{"formula": "TiV3O(001)", "sg": "P4/mmm", "xc": "DFT (PBEsol)", "remark": "perhaps lowered by a distortion", "surface formation energy [J/m²]": 4.25}
{"formula": "MgAl4Ti5N10", "sg": "P3m1", "case": "spin-orbit: if heavy", "xc": "r2SCAN meta-GGA", "r2SCAN logarithmically averaged phonon energy ħω_log, with the spin-orbit coupling correction if any [meV]": 27.7, "intrinsic London penetration depth from r²SCAN, with any correction for spin-orbit coupling [nm]": 86, "r2SCAN superconducting coherence length in the clean limit, including any spin-orbit correction [nm]": 14, "superconducting gap variation across the Fermi surface (r2SCAN, SOC-corrected where applicable) [%]": 32, "λep⟨(ħω)²⟩ in r²SCAN, including any correction for spin–orbit coupling [meV²]": 1352}
{"formula": "inverse perovskite Ti3InN", "xc": "DFT (PBEsol)", "G-modulus [GPa]": 31, "E [GPa]": 88}
{"formula": "Al2GeO5", "sg": "I41/amd", "xc": "HSE06 hybrid DFT", "mean atomic volume [A^3/atom]": 10.7}
{"formula": "MgGa2Se4", "sg": "R-3m", "xc": "r2SCAN+rVV10", "K0 [GPa]": 37}
{"formula": "CdGaAsS", "sg": "Pmn21", "case": "wavelength: 530, thickness: 600, diameter: 10, bias: 0.5, gap: HSE06, bands: semilocal", "xc": "AMSET (on r2SCAN's bands)", "photodiode electron mobility μn [cm2/V·s]": 1188.8, "μh (photodiode) [cm2/V·s]": 189.3}
{"formula": "L10 iron palladium", "xc": "r2SCAN meta-GGA", "mean atomic volume [A^3/atom]": 13.7}
{"formula": "Li2MnF4", "sg": "P4122", "xc": "r2SCAN+U", "computed Eg (direct) [eV]": 4.15}
{"formula": "CaAgCdO3", "sg": "P-1", "xc": "r2SCAN meta-GGA", "K0 [GPa]": 110}
{"formula": "NaLiMnBi3", "sg": "P4/nmm", "xc": "r2SCAN+rVV10", "site magnetic moment (max.) [μB]": 4.23, "μ_0M_s [T]": 0.00, "magnitude of the spin polarization at the Fermi level [%]": 0.00, "energy advantage of parallel spin alignment over the best alternative arrangement [meV per magnetic atom]": -111}
{"formula": "RbCu2I2Br", "sg": "Imm2", "xc": "r2SCAN+rVV10", "mean atomic volume [A^3/atom]": 31.2}
{"formula": "ε-dititanium nitride", "sg": "P42/mnm", "experiment": "formation enthalpy = -397.4 kJ/mol, or -1.373 eV/atom (handbook value quoted as experimental)", "xc": "r2SCAN meta-GGA", "ΔHf [eV atom⁻¹]": -1.46}
{"formula": "PbSn2GeTe4", "sg": "Cm", "xc": "r2SCAN+rVV10", "mean atomic volume [A^3/atom]": 31.5}
{"formula": "Mn2NiBe(312)", "sg": "P4/nmm", "xc": "r2SCAN meta-GGA", "work function φ [eV]": 4.05}
{"formula": "La4Bi2O3", "sg": "P42/nnm", "xc": "r2SCAN+rVV10", "ρ_calc [g/cc]": 7.57, "energy above the convex hull of competing phases [meV/atom]": 55, "atomisation energy per atom [eV atom⁻¹]": 6.00, "DOS at EF [per eV per atom]": 0.31}
{"formula": "orthorhombic dicalcium stannide", "case": "temperature: 600", "xc": "derived from AMSET without the carriers' screening of phonons (r2SCAN's bands fitted to HSE06's, with spin-orbit coupling), and from the phonons' Boltzmann equation (r2SCAN)", "maximum figure of merit zT under electron doping at 600 K based on the computed lattice thermal conductivity": 0.99}